First-principles data

Compound, Space group, Case, Theory, Remark, Result, measured
HgCdS2, P63mc, on the lattice of HgZnS2, HSE06@PBE, -, "calculated direct gap Eg,dir 1.355 eV", -
Li2VBiO6, R3, -, DFT-PBEsol, -, crystal density 5.576 g/cm3; average nearest-neighbour interatomic distance 1.923 Å; unit-cell edge length a 5.210 Å; unit-cell edge length c 14.06 Å; average nearest-neighbor distance at the 6-coordinate V site 1.908 Å, -
InGaTe2, P4/ncc, -, SCAN, -, average DOS within approximately ±0.4 eV of the Fermi level 0.092 states/eV per atom, -
CoAl3, Pm-3m, -3% uniaxial strain along [111], DFT-PBE, -, average DOS within approximately ±0.2 eV of the Fermi level 0.369 states/eV per atom; E_strain 7.632 meV per atom; uniaxial stress σ (positive in tension) -6.100 GPa, -
MgCd2HgS4, P1, -, DFT-PBEsol, -, unit-cell edge length a 4.118 Å; length of lattice vector b 7.084 Å; unit-cell edge length c 7.840 Å; crystal density 4.919 g/cm3; average nearest-neighbour interatomic distance 2.491 Å, -
wurtzite ZnSe, P63mc, +1.5% biaxial strain in the (0001) plane, DFT (LDA), -, reciprocal of the direction-averaged inverse hole effective mass 0.212 m₀, unstrained ZnSe (F-43m): hole mass 0.6 m_e (density-of-states)
Bi3SbTe6, R3m, -1.5% biaxial strain in the (0001) plane, DFT (LDA), -, volume per atom 32 A^3/atom, -
HgZnTe2, P-4m2, -1.5% uniaxial strain along [001], DFT-PBE, without LO-TO splitting, top zone-centre optical mode 161 cm⁻¹, -
zinc-blende CdTe, F-43m, -0.5% uniaxial strain along [111], DFT-PBEsol, -, unit-cell edge length a 6.489 Å; crystal density 5.836 g/cm3; average nearest-neighbour interatomic distance 2.808 Å; shortest bond length from Cd to its first coordination sphere 2.808 Å; longest Cd–neighbour distance in the first coordination sphere 2.810 Å; average lateral strain 0.151 %, "unstrained CdTe (cubic, F-43m): density 5.85 g/cm³; unstrained CdTe (zincblende, F-43m): a = 6.48 Å (300 K)"
InAl2As2Sb, Imm2, -, DFT-HSE06, -, "calculated direct gap Eg,dir 1.400 eV", -
NbHfO4, Cmmm, -, DFT-r2SCAN, -, average DOS within approximately ±0.2 eV of the Fermi level 0.432 states/eV per atom, -
Sn2SiGeO8, I-4, -, MACE-MPA-0+D3(BJ) (machine-learned potential), -, lowest zone-centre optic mode frequency (negative when imaginary) 99.87 cm⁻¹, -
GeO2, Pa-3, -, rigid-ion Morse (force field), -, volume per atom 9 A^3/atom, GeO2 (P42/mnm): volume 9.22 Å³/atom (diffraction)
Ti2CN, R-3m, -, GFN1-xTB (tight binding), -, volume per atom 10 A^3/atom, -
WSSe, P2/m, -, vdW-DF-C09, -, average DOS within approximately ±0.2 eV of the Fermi level 0.391 states/eV per atom, -
Bi2Sb2SeTe5, -, "free-standing 2D crystal, +3% uniaxial strain along a shortest lattice vector, other dimensions held", RPBE, -, electron affinity χ 4.6 eV, -
ScFeS3, Pm-3m, -, DFT-PBEsol, -, ΔHf -0.5 eV/atom, -
K2TaNbS6, Fm-3m, -, revPBE, doubtful: it includes the strain energy of another functional's geometry, ΔHf -0.9 eV/atom, -
Sn4C3Ge, P-4m2, -, PBE+D3(BJ), -, volume per atom 19 A^3/atom, -
BaYMn2O5, P4/mmm, spins ferromagnetic, DFT (LDA), -, calculated electronic band gap 0.0 eV, -
Mo2NbCN2, Pm, "-3.6% biaxial strain in the (001) plane, other dimensions held", DFT-PBEsol, -, average nearest-neighbour interatomic distance 1.993 Å; shortest bond length from N to its first coordination sphere 1.951 Å; longest N–neighbour distance in the first coordination sphere 2.100 Å, -
HfNbSi4, F222, -, PET-OMAD-S (machine-learned potential), -, G_VRH 106.5 GPa; Young's modulus (Voigt–Reuss–Hill average) 257.6 GPa; ν (Hill average) 0.210; aggregate compressional wave velocity VP 6.413 km/s; isotropic aggregate VS 3.887 km/s; Debye temperature ΘD from the average sound velocity 517.8 K, -
SnReS2Te2, P-6m2, -, PBE+D3(BJ), -, volume per atom 23 A^3/atom, -
KTlBr2, P-3m1, -, DFT-PBE, -, calculated electronic band gap 3.2 eV, -
hexagonal Gd2O3, -, -1% biaxial strain in the (0001) plane, DFT-PBEsol, -, reciprocal of the direction-averaged inverse hole effective mass 1.031 m₀; largest on-site spin moment 6.777 μB; E_strain 2.488 meV per atom; avg. in-plane stress (+ = tension) -2.886 GPa, -
Pd3Ag3Sn2, Pm, -, DFT-PBE, doubtful: it includes the strain energy of another functional's geometry, ΔHf 0.0 eV/atom, -
LaLuAl2O6, Pmma, -, DFT-PBE, -, unit-cell edge length a 7.522 Å; length of lattice vector b 5.313 Å; unit-cell edge length c 5.331 Å; crystal density 7.231 g/cm3; average nearest-neighbour interatomic distance 1.989 Å; shortest bond length from Lu to its first coordination sphere 2.239 Å, -
Cu2InGaO5, P6_3/mmc, -, SevenNet-l3i5 (machine-learned potential), -, elastic constant C44 38.82 GPa; ν (Hill average) 0.403; aggregate compressional wave velocity VP 5.477 km/s; isotropic aggregate VS 2.205 km/s; Debye temperature ΘD from the average sound velocity 324.5 K, -
CdZnSeTe, P3m1, +1% biaxial strain in the (0001) plane, Stillinger-Weber (force field), -, volume per atom 28 A^3/atom, -
HgV2P4O14, P-1, "-3% biaxial strain in the (010) plane, other dimensions held", AM05, -, net spin moment 0.1 μ_B/atom, -
cubic BaZrO3, Pm-3m, -, GW (G0W0@PBE), -, "calculated direct gap Eg,dir 4.840 eV", "smallest direct gap 5.3 eV (cubic perovskite, Γ-Γ)"
HfV3O8, Pmmm, -, DFT-r2SCAN, doubtful: it includes the strain energy of another functional's geometry, ΔHf -2.9 eV/atom, -